tetragonal TiSrO3
functional: PET-OMAD-S+D3(BJ) (machine-learned potential)
mean atomic volume: 12 A^3/atom
measured: volume = 11.84 Å³/atom (diffraction)